formula, space group, case, theory, remark, result, experimental value
Ba2LaTaO6, Amm2, -, PBE, -, volume 18.4 Å³ per atom, -
Al2PBi, R-3m, on the lattice of Al2PSb, LDA, -, density of states at the Fermi level 0.379 states/eV per atom; mean Fermi velocity 9.805 10⁵ m/s, -
Be3MnAu3Hg, R3, +1.5% biaxial strain in the (0001) plane, PBEsol, -, volume 14.2 Å³ per atom, -
4H-SiC, "P63mc, #186", started as P63mc (form 2), PBEsol, -, energy relative to the P3m1 structure -0.36 meV/atom, -
SrS, "Fm-3m, #225", on the lattice of SrSe, PBE, -, bulk modulus 28 GPa, unstrained SrS (Fm-3m): bulk modulus 58 GPa
ZnIn2S4, Fd-3m, -0.8% uniaxial strain along [111], PBE, -, theoretical smallest direct gap 1.739 eV, "unstrained ZnIn2S4 (hexagonal, P63mc): band gap 2.5 eV (powder, 300 K, UV-Vis diffuse reflectance)"
GaAlBAs3, "P3m1, #156", +0.8% biaxial strain in the (0001) plane, PBE, without LO-TO splitting, highest zone-center phonon 611 cm⁻¹, -
Ga4SeS3, Pm, -, SevenNet-l3i5 (machine-learned potential), -, bulk modulus 27 GPa, -
ZrNbGe2, "Immm, #71", -, PBE, -, formation energy -0.42 eV per atom, -
GeSi7, "Cm, #8", -, HSE06, -, theoretical band gap 1.16 eV, -
In2AlSbAs2, "I-4m2, #119", -, PBEsol, doubtful: it includes the strain energy of another functional's geometry, formation energy -0.18 eV per atom, -
Rb2S, "Pnma, #62", -, PBE, -, volume 37.3 Å³ per atom, Rb2S (Fm-3m): volume 37.31 Å³/atom (diffraction)